Calculated properties

When MgZn₆Se₅Te₂ (R3m) (+1.6% (0001) biaxial strain, out-of-plane dimension fixed) is calculated with DFT-HSE06, the theoretical smallest direct gap is 1.269 eV.
We ran DFT (LDA) on Sr10N4SeS3 (P1) and found that its theoretical smallest direct gap is 0.795 eV.
When MgCdO2 (P4/mmm) is calculated with LDA (VWN), the theoretical smallest direct gap is 2.014 eV.
We ran DFT-HSE06 on Ba₄YSbS₈ (Cmmm) and found that its theoretical smallest direct gap is 1.287 eV.
We ran M06-2X on hafnium oxide (HfO₂) (Pmn2₁) (shear strain of +2.25% between the [100] and [010] directions) and found that its theoretical smallest direct gap is 8.845 eV. As measured, unstrained HfO2 (phase not stated) has a smallest direct gap of 5.9 eV.
We ran DD-r²SCANH on C₁₂H₈AgN₅O₃ (C2) (under 1.5 GPa pressure) and found that its theoretical smallest direct gap is 4.808 eV.
When TlPbIBr2 (Cmc21) (on the lattice of CsPbIBr2) is calculated with PBE0, the theoretical smallest direct gap is 4.139 eV.
When SnC₉Si₂ (P4̄m2) (+1.2% [110] uniaxial strain) is calculated with DFT-HSE06 (remark: doubtful), the theoretical smallest direct gap is 0.914 eV.
When CaZrO3 (R-3c) is calculated with DFT-HSE06, the theoretical smallest direct gap is 5.563 eV.
When LiBa₄Bi₃O₁₂ (Im3̄m) is calculated with B3PW91, the theoretical smallest direct gap is 2.398 eV.
We ran DFT-r2SCAN on KTlCdSnS4 (I222) and found that its theoretical smallest direct gap is 2.901 eV.
We ran HSEsol on spinel magnesium cobaltite and found that its theoretical smallest direct gap is 3.972 eV.
When germanium monosulfide (GeS) (Pmma) is calculated with mBEEF, the theoretical smallest direct gap is 0.574 eV. Experimentally, GeS (Pnma) has a smallest direct gap of 1.59 eV (single crystal, 295 K, photoreflectance).
We ran RS-DDH on C₇H₁₁NO₅ (P1̄) and found that its theoretical smallest direct gap is 5.571 eV.
When Li₂MgSnTe₄ (I4̄) is calculated with DFT-HSE06, the theoretical smallest direct gap is 2.212 eV and the hole mass (harmonic mean over directions) is 0.457 m_e.
We ran optB88-vdW on SrTl₂Se₂O₈ (R3̄m) and found that its theoretical smallest direct gap is 4.118 eV.
We ran MS2 on SrCaFeN₂ (C2/m) (-0.75% [100] uniaxial strain) and found that its theoretical smallest direct gap is 1.231 eV.
When Ga₄AlBP₆ (P3m1) is calculated with DFT (LDA), the theoretical smallest direct gap is 0.688 eV.
When ZnAl2O4 spinel (Fd-3m) (+4.5% shear strain between [001] and [110]) is calculated with MN12-SX, the theoretical smallest direct gap is 5.771 eV.
When carbon diselenide (CSe₂) (Pa3̄) (under 1 GPa pressure) is calculated with rVV10, the theoretical smallest direct gap is 2.090 eV.
When SnO (Pca21) (+3% uniaxial strain along [100], other dimensions held) is calculated with rev-vdW-DF2, the theoretical smallest direct gap is 1.954 eV. As measured, unstrained SnO (P4/nmm) has a smallest direct gap of 2.27 eV.
When In₃AlP₂Sb₂ (Cm) is calculated with DFT-HSE06, the theoretical smallest direct gap is 0.776 eV.
We ran DFT-HSE06 on Rb2CuCl3 (I4/mmm) and found that its theoretical smallest direct gap is 3.779 eV and its hole mass (harmonic mean over directions) is 2.345 m_e.
We ran r²SCANh on LaNa2BiS4 (P-1) and found that its theoretical smallest direct gap is 3.511 eV.